Calculations on Pb3MgSnS5 (I4mm) with PBEsol yield a calculated smallest direct gap of 0.382 eV. Calculations on Li2AgBi intermetallic (Fm-3m, No. 225) with SCAN yield an average DOS within approximately ±0.4 eV of the Fermi level of 0.218 states/eV per atom. With PBEsol, we obtain for scandium indium nitride (Sc5InN6) (C2/m, No. 12) ((100)-plane biaxial strain: -0.5%) an average volume per atom of 11.3 Å³ per atom. With PBE, we obtain for iron aluminum boride (Fe2AlB2) (Cmmm, No. 65) ((001)-plane biaxial strain: +1.6%) a calculated band gap of 0.00 eV. Experiment gives unstrained Fe2AlB2 (Cmmm) a band gap of 0 eV (metallic, no gap). Calculations on lithium barium gallium phosphide (LiBaGaP2) (I-4m2, No. 119) (uniaxially strained by +1% along [001]) with HSE06@PBE yield a calculated band gap of 1.18 eV. With PBEsol, we obtain for TiNbRu2 (Fm-3m) (at 10 GPa) an a-axis lattice constant of 6.109 angstrom, a mass density of 9.988 g/cm^3, a mean nearest-neighbour distance of 2.645 angstrom, a shortest Nb–neighbor distance in the first coordination shell of 2.645 angstrom, a largest Nb–ligand distance in the first coordination shell of 2.645 angstrom and a dilatation ΔV/V of -3.695 %. With r²SCAN, we obtain for Ga3AsSb2 (P3m1) (+1% biaxial strain in the (0001) plane) an average volume per atom of 27.3 Å³ per atom. With PBEsol, we obtain for an isolated sheet of CGe2O2 (isotropic in-plane strain of -1.5%) (remark: without LO-TO splitting) an ω_max(Γ) of 845 cm^-1. With rSCAN, we obtain for ordered YSc0.5In0.5N2 (Cm, No. 8) (remark: doubtful: it includes the strain energy of another functional's geometry) an E_f of -1.48 eV atom⁻¹. With PBE, we obtain for Cs2FI (R-3m) (at 6 GPa) a lowest zone-center optical phonon frequency (negative if imaginary) of 65.85 cm^-1 and a mean high-frequency relative permittivity of 3.234. With PBEsol, we obtain for Ag6AsO8P (P23, No. 195) (under 4 GPa) an average volume per atom of 13.3 Å³ per atom. With PET-MAD-S 1.6 (machine-learned potential), we obtain for AlCuSSe (R3m, No. 160) a lowest zone-center optical phonon frequency (negative if imaginary) of 60.92 cm^-1.